Simulation summary

We ran HSE06@PBE on As$_{Bi}$ in trigonal Bi$_2$Mg$_2$Ba (P-3m1) (1 in 12) and found that its theoretical widest band gap in the vicinity of the Fermi level is 1.108 eV and its theoretical ε(lowest unoccupied) − ε(highest occupied) is 1.108 eV.

We ran HSE06@PBE on orthorhombic SiGeO$_4$ (Cmmm) (under -2.25% of biaxial strain in the (001) plane ({001} on the underlying tetragonal axes)) and found that its theoretical widest band gap in the vicinity of the Fermi level is 5.413 eV and its theoretical ε(lowest unoccupied) − ε(highest occupied) is 5.413 eV.

We ran PBEsol on Mn substituting for Zn (site 3 of 3) in MgZnO2 (P3m1) (11.1% Mn) and found that its theoretical widest band gap in the vicinity of the Fermi level is 0.575 eV and its theoretical ε(lowest unoccupied) − ε(highest occupied) is 0.070 eV. Experiment gives MgZnO2 (alloy, P63mc) a band gap of 4.5 eV (film).

When Al$_{Si}$ (site 4 of 5) in monoclinic SnSi$_5$Ge$_6$ (Pm) (1 in 10) is calculated with LDA, the theoretical widest band gap in the vicinity of the Fermi level is 0.237 eV and the theoretical ε(lowest unoccupied) − ε(highest occupied) is 0.000 eV.

We ran r2SCAN on neutral V$_{Y}$ (site 1 of 2) in monoclinic InSc$_3$Y$_2$N$_6$ (Pm) (36-atom cell) and found that its theoretical widest band gap in the vicinity of the Fermi level is 2.122 eV and its theoretical ε(lowest unoccupied) − ε(highest occupied) is 0.000 eV.

When Li$_{Zn}$ (site 2 of 4) in monoclinic Zn$_2$MgO$_3$ (Cm) (1 in 12) is calculated with PBEsol, the theoretical widest band gap in the vicinity of the Fermi level is 1.551 eV and the theoretical ε(lowest unoccupied) − ε(highest occupied) is 0.000 eV. In the lab, Zn2MgO3 (alloy, P63mc) shows a band gap of 3.99 eV (film, optical transmission).

We ran PBEsol on hexagonal AlBaBO$_3$F$_2$ (P-62c) and found that its theoretical widest band gap in the vicinity of the Fermi level is 6.258 eV and its theoretical ε(lowest unoccupied) − ε(highest occupied) is 6.258 eV. Measurements on AlBaBO3F2 (P-62c) find an optical gap of 7.52 eV (UV absorption edge).

When Ga4AlSb5 (Cm) is calculated with HSE06@PBE, the theoretical widest band gap in the vicinity of the Fermi level is 0.890 eV and the theoretical ε(lowest unoccupied) − ε(highest occupied) is 0.890 eV. In experiments on Al0.2Ga0.8Sb (alloy, F-43m), the band gap is 0.94 eV (300 K, cast ingot, p-type 8.6e17 to 2.8e18 cm-3, optical).

We ran PBE on monoclinic NbTaY$_2$O$_8$ (C2) and found that its theoretical widest band gap in the vicinity of the Fermi level is 3.681 eV and its theoretical ε(lowest unoccupied) − ε(highest occupied) is 3.681 eV.

When monoclinic Al$_2$LiNaO$_4$ (C2/m) is calculated with HSE06@PBE, the theoretical widest band gap in the vicinity of the Fermi level is 7.437 eV and the theoretical ε(lowest unoccupied) − ε(highest occupied) is 7.437 eV.

When neutral V$_{Te}$ (next to 2 Hg and 2 Zn) in monoclinic Zn$_2$Hg$_2$CdTe$_5$ (Cm) (30-atom cell) is calculated with PBE0, the theoretical widest band gap in the vicinity of the Fermi level is 2.467 eV and the theoretical ε(lowest unoccupied) − ε(highest occupied) is 2.467 eV.

We ran HSE06 on InGaAlN3 (P3m1) and found that its theoretical widest band gap in the vicinity of the Fermi level is 1.886 eV and its theoretical ε(lowest unoccupied) − ε(highest occupied) is 1.886 eV.

We ran PBE on Al$_{Sn}$ in tetragonal SnGeSe$_4$ (I-4) (12.5% Al) and found that its theoretical widest band gap in the vicinity of the Fermi level is 1.186 eV and its theoretical ε(lowest unoccupied) − ε(highest occupied) is 0.000 eV.

When natrite (Na$_2$CO$_3$) is calculated with revTPSS, the theoretical widest band gap in the vicinity of the Fermi level is 4.311 eV and the theoretical ε(lowest unoccupied) − ε(highest occupied) is 4.311 eV.

When Pb$_{In}$ in hexagonal GaInSe$_2$ (P-6m2) (1 in 8) is calculated with HSE06, the theoretical widest band gap in the vicinity of the Fermi level is 0.225 eV and the theoretical ε(lowest unoccupied) − ε(highest occupied) is 0.000 eV.

We ran HSE06@PBE on neutral V$_{H}$ (site 2 of 2) in orthorhombic LiHS (Pmc2$_1$) (24-atom cell) and found that its theoretical widest band gap in the vicinity of the Fermi level is 2.935 eV, its theoretical ε(lowest unoccupied) − ε(highest occupied) is 1.145 eV, its net μ$_{spin}$ per cell is 1 Bohr magnetons and its maximum atom-resolved spin moment is 0.304 Bohr magnetons.